Computed values

Q: What does TM give for a neutral Cr vacancy defect in K$_2$Cr$_2$O$_7$ (C2/c, no. 15) (44-site supercell) (remark: doubtful: the run may have ended in a false, metastable or unconverged electronic or spin state)?
A: The computed maximum bandgap in the neighbourhood of the Fermi energy is 0.985 eV and the computed energy gap between occupied and unoccupied states is 0.985 eV.

Q: What does DFT-HSE06 give for a neutral Se vacancy defect (site 2 of 3) in a sheet of ZrSnSe$_4$ (36-site supercell)?
A: The computed maximum bandgap in the neighbourhood of the Fermi energy is 0.883 eV and the computed energy gap between occupied and unoccupied states is 0.883 eV.

Task: estimate the DFT-r2SCAN result for a Fe dopant on a Mn site in CaMnC$_2$O$_6$ (R$\bar{3}$, no. 148) (on 1 of 4 sublattice sites).
Answer: computed maximum bandgap in the neighbourhood of the Fermi energy 1.717 eV and computed energy gap between occupied and unoccupied states 0.000 eV

Task: estimate the HSE06+D3(BJ) result for WMo$_3$Se$_7$Te (P3m1, no. 156).
Answer: computed maximum bandgap in the neighbourhood of the Fermi energy 0.885 eV and computed energy gap between occupied and unoccupied states 0.885 eV

Task: estimate the r2SCAN+rVV10 result for beta-InSe (P6$_3$/mmc, no. 194).
Answer: computed maximum bandgap in the neighbourhood of the Fermi energy 0.888 eV and computed energy gap between occupied and unoccupied states 0.888 eV
As measured, InSe (P63/mmc) has a band gap of 1.27 eV (300 K, optical absorption).

Q: What does DFT-HSE06 give for a neutral Br interstitial in KAs$_4$O$_6$Br (P6/mmm, no. 191) (36-site supercell)?
A: The computed maximum bandgap in the neighbourhood of the Fermi energy is 2.604 eV, the computed energy gap between occupied and unoccupied states is 1.524 eV, the total spin magnetic moment of the cell is 1 μB and the max. atomic spin moment m$_s$ is 0.395 μB.

Q: What does DFT-PBEsol give for a Hf dopant on a Sn site in chalcopyrite ZnSnP$_2$ (I$\bar{4}$2d, no. 122) (on 1 of 8 sublattice sites)?
A: The computed maximum bandgap in the neighbourhood of the Fermi energy is 0.961 eV and the computed energy gap between occupied and unoccupied states is 0.961 eV.
When undoped ZnSnP2 (I-42d) is measured, the band gap is 1.66 eV (298 K, direct).

Task: estimate the HISS result for scheelite-type ScVO$_4$.
Answer: computed maximum bandgap in the neighbourhood of the Fermi energy 4.947 eV and computed energy gap between occupied and unoccupied states 4.947 eV
Measurements on ScVO4 (I41/amd) find an optical gap of 3.49 eV (77 K, lowest band of the luminescence excitation spectrum).

Q: What does HSE06+D3(BJ) give for a neutral S antisite on the Pt site in ZrPtSSe$_3$ (Pm, no. 6) (24-site supercell)?
A: The computed maximum bandgap in the neighbourhood of the Fermi energy is 0.910 eV and the computed energy gap between occupied and unoccupied states is 0.910 eV.

Q: What does PBEsol0 give for In2F3 (P-1)?
A: The computed maximum bandgap in the neighbourhood of the Fermi energy is 1.785 eV and the computed energy gap between occupied and unoccupied states is 1.785 eV.

Task: estimate the DFT-HSE06 result for a neutral Fe vacancy defect in Ba$_2$FeTaO$_6$ (Fm$\bar{3}$m, no. 225) (40-site supercell) (remark: not the ground state; doubtful: the moment doesn't fit the electron count, so bands are partly filled on this k-mesh).
Answer: computed maximum bandgap in the neighbourhood of the Fermi energy 1.940 eV, computed energy gap between occupied and unoccupied states 0.000 eV, total spin magnetic moment of the cell 16.99 μB and max. atomic spin moment m$_s$ 4.189 μB

Q: What does r2SCAN+rVV10 give for a Ta dopant on a Pt site in 1T-PtS$_2$ (on 1 of 9 sublattice sites)?
A: The computed maximum bandgap in the neighbourhood of the Fermi energy is 0.769 eV and the computed energy gap between occupied and unoccupied states is 0.000 eV.
Experiment gives undoped PtS2 (P-3m1) a band gap of 0.95 eV.

Task: estimate the DFT-PBEsol result for Zn substituting for Al (site 1 of 2) in Ga3Al2BAs6 (P1) (1 in 4).
Answer: computed maximum bandgap in the neighbourhood of the Fermi energy 0.252 eV and computed energy gap between occupied and unoccupied states 0.000 eV

Task: estimate the M05 result for Cu$_2$Al$_2$S$_3$Te (C2, no. 5).
Answer: computed maximum bandgap in the neighbourhood of the Fermi energy 3.425 eV and computed energy gap between occupied and unoccupied states 3.425 eV

Task: estimate the DFT-HSE06 result for a neutral S vacancy defect (site 2 of 2) in Ge$_7$S$_2$Se$_3$Te$_2$ (Cm, no. 8) (42-site supercell).
Answer: computed maximum bandgap in the neighbourhood of the Fermi energy 0.258 eV and computed energy gap between occupied and unoccupied states 0.258 eV

Q: What does DD-PBE0 give for Rb2PbSnF6 (R3)?
A: The computed maximum bandgap in the neighbourhood of the Fermi energy is 6.388 eV and the computed energy gap between occupied and unoccupied states is 6.388 eV.

Q: What does DFT-r2SCAN give for Mg$_5$NiO$_6$ (C2/m, no. 12)?
A: The computed maximum bandgap in the neighbourhood of the Fermi energy is 2.935 eV and the computed energy gap between occupied and unoccupied states is 2.935 eV.

Task: estimate the DFT-HSE06 result for a neutral Ag vacancy defect (site 1 of 4) in Ag$_3$AsO$_4$ (P$\bar{1}$, no. 2) (32-site supercell) (remark: doubtful: a missing or small moment may come from starting with too little spin, or none).
Answer: computed maximum bandgap in the neighbourhood of the Fermi energy 1.408 eV and computed energy gap between occupied and unoccupied states 0.000 eV
Experiment gives undoped Ag3AsO4 (P-43n) a band gap of 1.6 eV (powder).

Task: estimate the DFT-HSE06 result for Mg$_2$GeO$_4$ (R$\bar{3}$, no. 148).
Answer: computed maximum bandgap in the neighbourhood of the Fermi energy 5.272 eV and computed energy gap between occupied and unoccupied states 5.272 eV
Experimentally, Mg2GeO4 (spinel, Fd-3m) has an optical gap of 5.1 eV (film, spectroscopic ellipsometry).

Task: estimate the DFT-HSE06 result for a Cd dopant on a Ti site in orthorhombic perovskite BaTiO$_3$ (dopant: Cd, 25%) (remark: doubtful: the cell isn't fully relaxed).
Answer: computed maximum bandgap in the neighbourhood of the Fermi energy 3.807 eV, computed energy gap between occupied and unoccupied states 0.000 eV, total spin magnetic moment of the cell 0.500 μB and max. atomic spin moment m$_s$ 0.095 μB
Experiment gives BaTiO3 (P4mm) a band gap of 3.3 eV (n-type).

Task: estimate the HISS result for Y$_2$NiF$_8$ (C2/m, no. 12).
Answer: computed maximum bandgap in the neighbourhood of the Fermi energy 7.849 eV, computed energy gap between occupied and unoccupied states 7.849 eV and max. atomic spin moment m$_s$ 1.808 μB

Task: estimate the DFT (LDA) result for a neutral P vacancy defect (site 2 of 3) in Al$_6$N$_2$P$_3$As (Cm, no. 8) (36-site supercell).
Answer: computed maximum bandgap in the neighbourhood of the Fermi energy 0.408 eV and computed energy gap between occupied and unoccupied states 0.000 eV

Q: What does mTASK give for hexagonal GaN?
A: The computed maximum bandgap in the neighbourhood of the Fermi energy is 2.861 eV and the computed energy gap between occupied and unoccupied states is 2.861 eV.
In experiments on it, the band gap is 3.44 eV (direct).

Q: What does DFT-HSE06 give for a Ta dopant on a Zn site in kesterite Cu$_2$ZnGeTe$_4$ (on 1 of 4 sublattice sites)?
A: The computed maximum bandgap in the neighbourhood of the Fermi energy is 0.203 eV and the computed energy gap between occupied and unoccupied states is 0.000 eV.

Task: estimate the DFT-HSE06 result for Cu$_{10}$In$_5$B$_5$As$_2$S$_{18}$ (P1, no. 1) (well-separated dopants).
Answer: computed maximum bandgap in the neighbourhood of the Fermi energy 1.793 eV and computed energy gap between occupied and unoccupied states 0.039 eV

Task: estimate the RS-DDH result for HfSn$_2$SiO$_8$ (I$\bar{4}$m2, no. 119).
Answer: computed maximum bandgap in the neighbourhood of the Fermi energy 4.914 eV and computed energy gap between occupied and unoccupied states 4.914 eV

Task: estimate the DFT-r2SCAN result for GdInO3 (Pnma).
Answer: computed maximum bandgap in the neighbourhood of the Fermi energy 3.332 eV and computed energy gap between occupied and unoccupied states 3.332 eV

Q: What does MS-PBEl give for a S dopant on an O site (site 2 of 4) in Sc$_2$ZnO$_4$ (R3m, no. 160) (on 1 of 16 sublattice sites)?
A: The computed maximum bandgap in the neighbourhood of the Fermi energy is 3.137 eV and the computed energy gap between occupied and unoccupied states is 3.137 eV.

Task: estimate the DFT-HSE06 result for Ti substituting for Lu in LaLuO3 (Pnma) (1 in 8).
Answer: computed maximum bandgap in the neighbourhood of the Fermi energy 2.755 eV, computed energy gap between occupied and unoccupied states 2.743 eV, total spin magnetic moment of the cell 1 μB and max. atomic spin moment m$_s$ 0.753 μB
Experimentally, LaLuO3 (Pnma) has an optical gap of 5.6 eV (at an unstated temperature, on a single crystal).

Q: What does DFT (LDA) give for a Tl dopant on a Hg site in Rb$_6$HgS$_4$ (P6$_3$mc, no. 186) (on 1 of 4 sublattice sites) (remark: doubtful: the moment doesn't fit the electron count, so bands are partly filled on this k-mesh)?
A: The computed maximum bandgap in the neighbourhood of the Fermi energy is 1.040 eV and the computed energy gap between occupied and unoccupied states is 0.000 eV.

Q: What does DFT-HSE06 give for a neutral Au vacancy defect in NaAu$_3$HfTe$_4$ (P$\bar{4}$3m, no. 215) (36-site supercell)?
A: The computed maximum bandgap in the neighbourhood of the Fermi energy is 1.471 eV and the computed energy gap between occupied and unoccupied states is 0.000 eV.

Task: estimate the DFT-PBEsol result for Y substituting for Zn in rock-salt ZnO (Fm-3m) (12.5% Y).
Answer: computed maximum bandgap in the neighbourhood of the Fermi energy 0.692 eV and computed energy gap between occupied and unoccupied states 0.000 eV
Experiment gives undoped ZnO (hexagonal, P63mc) a band gap of 3.35 eV.